Calculated properties

## TiZnMnO4 in Imma, uniaxial strain ε = +1.5% along [001]
rigid-ion Morse (force field) results
mean atomic volume: 11.3 Å^3/atom

## Mn2SiO5 in Cmc21
PBE+U results
mean atomic volume: 10.8 Å^3/atom

## AlMn3Mg2Se8 in R-3m, (11-20)-plane biaxial strain: +2%
MACE-MPA-0 (machine-learned potential) results
mean atomic volume: 23.6 Å^3/atom

## HgCdSeTe in P3m1
DFT (LDA) results
mean atomic volume: 30.6 Å^3/atom

## Cu2CsBr3 in Cmcm
AM05 results
mean atomic volume: 29.8 Å^3/atom
lab value: volume 29.52 Å³/atom (diffraction)

## tetragonal perovskite lead titanate, (001)-plane biaxial strain: +1.6%
MACE-MPA-0+D3(BJ) (machine-learned potential) results
mean atomic volume: 12.9 Å^3/atom
lab value: unstrained PbTiO3 (P4mm): volume 12.67 Å³/atom (158 K, diffraction)

## Tl2SbBi in P4/mmm, uniaxial strain ε = +2% along [001]
DFT-PBEsol results
mean atomic volume: 29.2 Å^3/atom

## Li2PbSn in P4/mmm
DFT-PBE results
mean atomic volume: 21.6 Å^3/atom

## ordered Ga0.8Al0.2As in I-4m2
PET-MAD-S 1.6 (machine-learned potential) results
mean atomic volume: 22.8 Å^3/atom

## MoSnS4 in P-6m2, uniaxial strain ε = +3% along [0001]
DFT (LDA) results
mean atomic volume: 19.2 Å^3/atom

## Ta3CN2 in Imm2, (001)-plane biaxial strain: +3%
DFT-PBEsol results
mean atomic volume: 11.9 Å^3/atom

## NiPdSi2 in P21/m, (001)-plane biaxial strain: -1%
MACE-MPA-0 (machine-learned potential) results
mean atomic volume: 13.3 Å^3/atom

## PtVSSe3 in P3m1, (0001)-plane biaxial strain: -4.5%
PBE+D3(BJ) results
mean atomic volume: 19.0 Å^3/atom

## PbInSi in P63/mmc
MACE-MPA-0 (machine-learned potential) results
mean atomic volume: 25.5 Å^3/atom

## Ga3N2As in Imm2
PET-MAD-S 1.6 (machine-learned potential) results
mean atomic volume: 14.4 Å^3/atom

## InY6BN8 in C2/m
DFT (LDA) results
mean atomic volume: 14.3 Å^3/atom